With DFT (r2SCAN), we obtain for B8 Gd1 Y1 in Cmmm, No. 65 a V/N of 10.2 Å^3/atom.
Calculations on Au3 Bi4 Ce3 in I-43d, No. 220 with r2SCAN+rVV10 yield a V/N of 27.0 Å^3/atom.
With r2SCAN+U+rVV10, we obtain for Br1 Cl2 K1 Ni1 in P4/mmm, No. 123 a V/N of 23.5 Å^3/atom.
With DFT (r2SCAN), we obtain for O4 Rb5 Tl1 in Cmc2_1, No. 36 a V/N of 24.7 Å^3/atom.
With DFT (r2SCAN), we obtain for B1 Ir1 Zr1 in P-62m, No. 189 a V/N of 13.6 Å^3/atom.
With DFT (r2SCAN), we obtain for Ge1 Ru2 Si1 in P2_1, No. 4 a V/N of 13.7 Å^3/atom.
Calculations on Pt1 Te1 in R-3m, No. 166 with rev-vdW-DF2 yield a V/N of 24.4 Å^3/atom. In experiments on it, the volume is 22.65 Å³/atom (diffraction).
With DFT (r2SCAN), we obtain for Ag7 Ge1 O4 in F-43m, No. 216 a V/N of 18.3 Å^3/atom.
With hybrid DFT (HSE06), we obtain for rock-salt RbH in Fm-3m, No. 225 a V/N of 27.3 Å^3/atom. Experimentally, RbH (Fm-3m) has a volume of 27.35 Å³/atom (298 K, diffraction).
With DFT (r2SCAN), we obtain for Cu1 Ni1 Ti4 in P4/mmm, No. 123 a V/N of 14.8 Å^3/atom.
With DFT (r2SCAN), we obtain for Mo4 Na3 O12 in P4/mmm, No. 123 a V/N of 12.0 Å^3/atom.
With DFT (PBE), we obtain for B2 Fe1 Mn1 in Pmc2_1, No. 26 a V/N of 8.2 Å^3/atom.
With r2SCAN+U, we obtain for MnFeO2 in Pmc21 a V/N of 12.8 Å^3/atom.
With DFT (r2SCAN), we obtain for Ta4GeAs3 in Pmm2 a V/N of 17.4 Å^3/atom.
Calculations on Co1 Cr1 O3 in R3c, No. 161 with r2SCAN+U yield a V/N of 9.1 Å^3/atom.
Calculations on Co1 O4 Pd2 in Imma, No. 74 with r2SCAN+U yield a V/N of 11.7 Å^3/atom.
Calculations on Cu1 F4 H2 in P2_1/c, No. 14 with r2SCAN+rVV10 yield a V/N of 9.3 Å^3/atom.
With DFT (r2SCAN), we obtain for BaZnAl in P-6m2 a V/N of 30.0 Å^3/atom.
Calculations on B2 La1 Lu1 O6 in R-3, No. 148 with hybrid DFT (HSE06) yield a V/N of 12.6 Å^3/atom.
Calculations on Cr2 F12 Rb4 Sc1 in I4_1md, No. 109 with r2SCAN+U yield a V/N of 15.9 Å^3/atom.
With DFT (r2SCAN), we obtain for In4 Pt5 Sc2 in P4/mmm, No. 123 a V/N of 18.9 Å^3/atom.
Calculations on Ag1 O4 S1 in P-1, No. 2 with r2SCAN+D4 yield a V/N of 14.5 Å^3/atom.
With DFT (r2SCAN), we obtain for Ce3B2N4 in Immm (no spin) a V/N of 12.8 Å^3/atom. When Ce3B2N4 (Immm) is measured, the volume is 13.40 Å³/atom (diffraction).
Calculations on NaMn2CrO6 in P63/m with r2SCAN+rVV10 yield a V/N of 11.9 Å^3/atom.